Computed values

compound; space group; theory; remark; bulk/shear modulus ratio; P-wave velocity VP [km s⁻¹]; S-wave velocity VS [km s⁻¹]; mean sound velocity vm [km s⁻¹]; θ_Debye [K]; minimum lattice thermal conductivity κ_min [W m⁻¹ K⁻¹]; experiment
Y8CAs3Te4; R-3m; r2SCAN+rVV10; metallic, and in good metals electrons carry most of the heat; 1.53; 4.99; 2.95; 3.27; 330; 0.70; -
Sr2Au4GeSi3; P-4m2; r²SCAN; metallic, and in good metals electrons carry most of the heat; 2.94; 3.80; 1.84; 2.07; 225; 0.56; -
ZnSb; P21/c; r2SCAN+rVV10; -; 1.63; 3.86; 2.24; 2.49; 253; 0.54; "ZnSb (Pbca): longitudinal speed of sound = 3.912 km/s (300 K, Hill average of the ultrasonic elastic constants of Balazyuk et al.), transverse speed of sound = 2.245 km/s (300 K, Hill average of the ultrasonic elastic constants of Balazyuk et al.), mean speed of sound = 2.462 km/s (polycrystal, 295 K, Debye average of ultrasonic speeds); ZnSb (orthorhombic ZnSb, Pbca): Debye temperature = 248 K (single crystal, calorimetric, heat capacity)"
AgIn2F7; R-3m; r²SCAN; -; 4.02; 4.57; 1.98; 2.23; 281; 0.85; -
Zr4N3; C2/m; r²SCAN; metallic, and in good metals electrons carry most of the heat; 1.70; 7.35; 4.22; 4.69; 581; 1.5; -
AgAuTa2S4; P-3m1; r²SCAN; metallic, and in good metals electrons carry most of the heat; 2.74; 4.32; 2.14; 2.40; 269; 0.68; -
DyCu3Mn4O12; Im-3; r2SCAN+U; metallic, and in good metals electrons carry most of the heat; 2.04; 7.42; 4.04; 4.51; 633; 1.9; -
Zr4Au3; I4/mmm; r²SCAN; metallic, and in good metals electrons carry most of the heat; 2.46; 4.27; 2.19; 2.45; 267; 0.64; -
Y3CoRh; P21/m; r²SCAN; metallic, and in good metals electrons carry most of the heat; 3.13; 3.96; 1.87; 2.11; 220; 0.53; -
YBO2Te; Cmc21; r²SCAN; -; 2.41; 4.11; 2.12; 2.38; 256; 0.61; -
Ag3Bi3SnS8; R-3m; r²SCAN; -; 2.91; 3.70; 1.80; 2.02; 211; 0.50; -
(H3O)Ag(HSO4)2; P21/c; r2SCAN+rVV10; -; 2.58; 4.03; 2.04; 2.29; 314; 0.96; -
Sr3ScAs3; Pnma; r2SCAN+rVV10; -; 1.76; 4.22; 2.40; 2.66; 257; 0.53; -
TiTa5Mn4; P4/mmm; r²SCAN; metallic, and in good metals electrons carry most of the heat; 2.02; 5.32; 2.90; 3.24; 393; 1.0; -
Ca2PtZn6; P-3m1; r²SCAN; metallic, and in good metals electrons carry most of the heat; 3.84; 3.83; 1.68; 1.90; 216; 0.59; -
C4H20MnN4O18V6; P-1; r2SCAN+U+rVV10; -; 1.82; 4.92; 2.77; 3.08; 431; 1.3; -
Na3Hg2; P42/mnm; r²SCAN; metallic, and in good metals electrons carry most of the heat; 2.15; 2.31; 1.24; 1.38; 136; 0.29; -
Ba2GaSbS5; Pnma; r2SCAN+rVV10; -; 1.72; 3.74; 2.14; 2.38; 237; 0.50; -
Y3Ag4Ga2; C2/m; r²SCAN; metallic, and in good metals electrons carry most of the heat; 2.28; 4.14; 2.18; 2.44; 261; 0.61; -
Mg4Ru2GeSi; P-6m2; r²SCAN; metallic, and in good metals electrons carry most of the heat; 1.89; 5.88; 3.28; 3.65; 421; 1.0; -
SrCaPd2In4; Amm2; r²SCAN; metallic, and in good metals electrons carry most of the heat; 2.13; 3.72; 2.00; 2.23; 232; 0.52; -
La2PtAuGe4; Amm2; r²SCAN; metallic, and in good metals electrons carry most of the heat; 2.37; 4.07; 2.12; 2.37; 253; 0.59; -
BaAl4Sb2O12; I4/m; r²SCAN; -; 2.37; 6.96; 3.62; 4.05; 538; 1.6; -
AgMnAsS3; P4322; r²SCAN; -; 2.81; 3.92; 1.93; 2.16; 238; 0.59; -